DFT results

compound; symmetry; case; observed; theory; remark; result
ordered Zr0.5Hf0.5S1.75Se0.25; Cm; pressure: 4 GPa; -; DFT-HSE06; -; theoretical minimum direct band gap 0.881 eV
TlPbBr3; Pnma; -; -; r2SCAN0; -; theoretical minimum direct band gap 4.473 eV
lead metastannate; R-3c; -; PbSnO3 (Fd-3m): band gap = 2.8 eV (powder, UV-vis diffuse reflectance); DFT (LDA); -; theoretical minimum direct band gap 2.195 eV
GaB2N2As; Fmm2; -; -; DFT-HSE06; -; theoretical minimum direct band gap 1.877 eV
scandium oxyiodide; C2/m; -; -; SCAN+rVV10; -; theoretical minimum direct band gap 2.457 eV
GeSi5C6; P-4m2; on the lattice of SnSi5C6; -; MN12-SX; -; theoretical minimum direct band gap 2.427 eV
Ge2C3; C2/m; -; -; DFT-HSE06; -; "theoretical minimum direct band gap 1.546 eV; median of the energy distribution of optical transitions 6.458 eV"
C4H8N2O2Se; P-1; -3% uniaxial strain along [010]; -; DSH; -; theoretical minimum direct band gap 5.046 eV
ordered Ba0.5Ca0.5TiO3; Pmm2; (100)-plane biaxial strain: +2.4%; -; evGW@r2SCAN; -; theoretical minimum direct band gap 5.830 eV
ScAgV2O7; C2; -; -; DFT-PBEsol; -; theoretical minimum direct band gap 1.944 eV
C6H3I3; P212121; -; -; HSE06+D3; -; theoretical minimum direct band gap 4.172 eV
InGa2AlAs4; I-4; -; -; DFT (LDA); -; theoretical minimum direct band gap 0.399 eV
Ag2SnCl6; R-3; -; -; HSE06+D3(BJ); -; theoretical minimum direct band gap 3.343 eV
B4N3P; Amm2; -; -; DFT (LDA); -; theoretical minimum direct band gap 0.298 eV
Sr4ZnCdSi4O2S12; P-4; +2% uniaxial strain along [100]; -; DFT-HSE06; -; "theoretical minimum direct band gap 4.439 eV; mh* (harmonic average over directions) 1.412 m_e; E_strained − E_unstrained 1.836 meV atom⁻¹; longitudinal stress in uniaxial tension (+) or compression (−) 1.277 GPa"
GaAs3Sb4Se4Te8; Pm; -; -; HSE06+D3(BJ); doubtful: the gap is so narrow that the bands may be crossed or inverted; theoretical minimum direct band gap 0.363 eV
ordered YSc0.5In0.5N2; Pmmm; at the lattice parameters of Y2ScGaN4; -; DFT-HSE06; -; theoretical minimum direct band gap 1.793 eV
Rb2CuBr7; I4/mmm; -; -; DFT (LDA); -; theoretical minimum direct band gap 0.489 eV
RuAg2O2F4; C2/m; (010)-plane biaxial strain: -3%; -; DFT-HSE06; -; theoretical minimum direct band gap 2.143 eV
Zr2Pd2InBi; I-42d; -; -; DFT-HSE06; -; theoretical minimum direct band gap 0.589 eV
C7H5Br2NO2; P-1; under uniaxial strain of +3% in the [001] direction, other dimensions fixed; -; HSE06+D3(BJ); -; "theoretical minimum direct band gap 3.849 eV; mh* (harmonic average over directions) 3.243 m_e"
ordered Ga0.5Al0.5Se0.875S0.125; P3m1; pressure: 4.5 GPa; -; rev-vdW-DF2; -; theoretical minimum direct band gap 1.202 eV
La6WO12; R-3; -; -; evGW0@PBEsol; -; theoretical minimum direct band gap 5.305 eV
ordered Mg0.8Zn0.2Se0.2Te0.8; Cm; (001)-plane biaxial strain: +0.75%; -; TASK; -; theoretical minimum direct band gap 3.725 eV